Calculated properties

| formula | symmetry | system | theory | remark | result | expt. |
|---|---|---|---|---|---|---|
| wurtzite CuCl(112̄0) surface | - | slab thickness = 5.6 Å | DFT (LDA) | - | surface energy per unit area 0.1 J/m² | - |
| YN | - | (001) surface slab, ≈15-Å-thick layer | PBE0@PBE | - | calculated band gap E_g 1.9 eV | - |
| Si3C5 | P-43m | neutral C vacancy (next to 4 C), 32-atom cell | DFT-PBEsol | doubtful | total magnetic moment per cell 0.406 Bohr magnetons; largest single-site spin moment (m_max) 0.025 Bohr magnetons | - |
| WP(110) surface | I4₁md | slab thickness = 6.8 Å | PET-OMat-S (machine-learned potential) | - | surface energy per unit area 1.9 J/m² | - |
| FeAs₂ | Pnnm | - | DFT-PBEsol | - | a-axis length 5.244 angstrom; unit-cell edge length b 5.906 angstrom; unit-cell edge length c 2.841 angstrom | a = 5.301, b = 5.986, c = 2.882 Å (diffraction, on the paper's own axes) |
| BaTiO3 | Pm | neutral Ti vacancy, 30-atom cell, from the pure elements | MACE-MPA-0+D3(BJ) (machine-learned potential) | - | E_f 13.8 eV | - |
| ordered Ge₀.₅Si₀.₅O₂(001) surface | P2₁/c | slab thickness = 9.4 Å | DFT-PBE | - | surface energy per unit area 1.4 J/m² | - |
| Cd₂CaAs₂(112̄0) surface | P3̄m1 | slab thickness = 8.7 Å | WC | doubtful: it includes the strain energy of another functional's geometry | surface energy per unit area 0.8 J/m² | - |
| Ni₃CuI₈ | C2/m | free-standing 2D crystal, number of layers: 2 | r2SCAN+rVV10 | - | density of states within about 0.2 eV of the Fermi energy 0.437 states/eV per atom; spin polarization P close to the Fermi level 0.78 %; largest single-site spin moment (m_max) 1.344 Bohr magnetons | - |
| Si3CO8 | C2 | - | DFT-PBEsol | - | mass density 2.651 g cm⁻³; avg. NN distance r_NN 1.522 angstrom; a-axis length 6.569 angstrom; unit-cell edge length b 6.560 angstrom; unit-cell edge length c 6.519 angstrom; cell angle beta (conventional cell) 90.32 degrees | - |
| SnPbSSe(112̄0) surface | R3m | slab thickness = 4.3 Å | optB88-vdW | - | VBM depth below vacuum 4.9 eV | - |
| Al₃N₂P | P3m1 | - | WC | - | density of states within about 0.4 eV of the Fermi energy 0.053 states/eV per atom | - |
| ferroelectric LiNbO3 | R3c | (11-20) surface, 5.1 Å film | DFT (LDA) | - | calculated band gap E_g 3.6 eV | bulk LiNbO3 (R3c): band gap = 4.0 eV (approximate value) |
| NbRu2Al | P4/mmm | (110) surface, 4.3 Å film | MS2 | - | density of states within about 0.2 eV of the Fermi energy 0.847 states/eV per atom | - |
| Ca₂NCl | P3̄m1 | C_N, 1 out of 9 | DFT-PBE | - | ΔE_sub 3.7 eV | - |
| NiCoSi₄ | R3̄m | Ge_Si (4-fold site), x_Ge = 25% | DFT-r2SCAN | - | density of states within about 0.4 eV of the Fermi energy 0.194 states/eV per atom | - |
| RuNi2Si6 | Immm | (110) surface, 6.3 Å film | RPBE | - | density of states within about 0.2 eV of the Fermi energy 0.336 states/eV per atom | - |
| MnSiO₄ | Cmmm | V_Si[0], 36-atom simulation cell, with respect to the elemental phases | DFT (LDA) | doubtful: it includes the strain energy of another functional's geometry | E_f 12.2 eV | - |
| Cd₃SSeTe | P3m1 | Arᵢ[0], 24-atom simulation cell, with respect to the elemental phases | DFT-PBEsol | - | E_f 2.2 eV | - |
| WSSe | P-3m1 | sheet, 3 layers | rSCAN | doubtful | VBM depth below vacuum 5.4 eV | - |
| AcN | P6₃mc | Ge_N, 1 out of 24 | r2SCAN+D3(BJ) | - | density of states within about 0.4 eV of the Fermi energy 0.271 states/eV per atom | - |
| Mo3WP4Br4 | - | sheet | DFT-HSE06 | doubtful | CBM depth below vacuum 2.9 eV | - |
| W3MoS5Te3 | Pm | - | GLLB-SC | doubtful | average electron effective mass 0.80 m_e | - |
| Zn₃CdMg₂O₆ | Cm | - | MACE-MPA-0 (machine-learned potential) | - | arithmetic mean of the Voigt and Reuss shear moduli 34.75 GPa; Hill-averaged Young's modulus 94.52 GPa; Hill-averaged Poisson ratio 0.360; aggregate compressional wave velocity V_P 5.734 km/s; polycrystalline shear wave velocity 2.683 km/s; Debye temperature Θ_D from the average sound velocity 382.6 K | - |
| MoTaS₂Se₂ | P3m1 | P_S (next to 3 Ta), 1 out of 8 | PBE+D3(BJ) | - | ΔE_sub 2.0 eV | - |
| CdCl₂ | R3̄m | free-standing 2D crystal, number of layers: 3 | CHGNet 0.3.0+D3(BJ) (machine-learned potential) | - | cleaving energy 0.2 J/m² | - |
| ReWSe₄ | Cm | free-standing 2D crystal, number of layers: 3 | PBE+D3(BJ) | - | density of states within about 0.2 eV of the Fermi energy 0.380 states/eV per atom | - |
| ordered Si₀.₅Ge₂.₅N₄ | Pm | V_N[0] (site 4 of 8), 28-site supercell | DFT-PBE | - | avg. 1NN radial relaxation around the defect (+ outward, − inward) -0.102 angstrom; maximum atomic displacement in the host lattice 0.124 angstrom | - |
| Au₃Ag | Pm3̄m | - | DFT-PBE | - | V/N 18 Å^3/atom | - |
| AlFeF₅(100) surface | Immm | slab thickness = 7.2 Å | DFT-PBE | - | net magnetization 0.6 μB per atom | - |
| Ga2TeSe | P3m1 | sheet, 1 layer | r2SCAN+D3(BJ) | doubtful | CBM depth below vacuum 4.0 eV | - |
| ZnPd₄Mn(010) surface | P2₁/m | slab thickness = 4.1 Å | DFT-r2SCAN | not the ground state | net magnetization 0.8 μB per atom | - |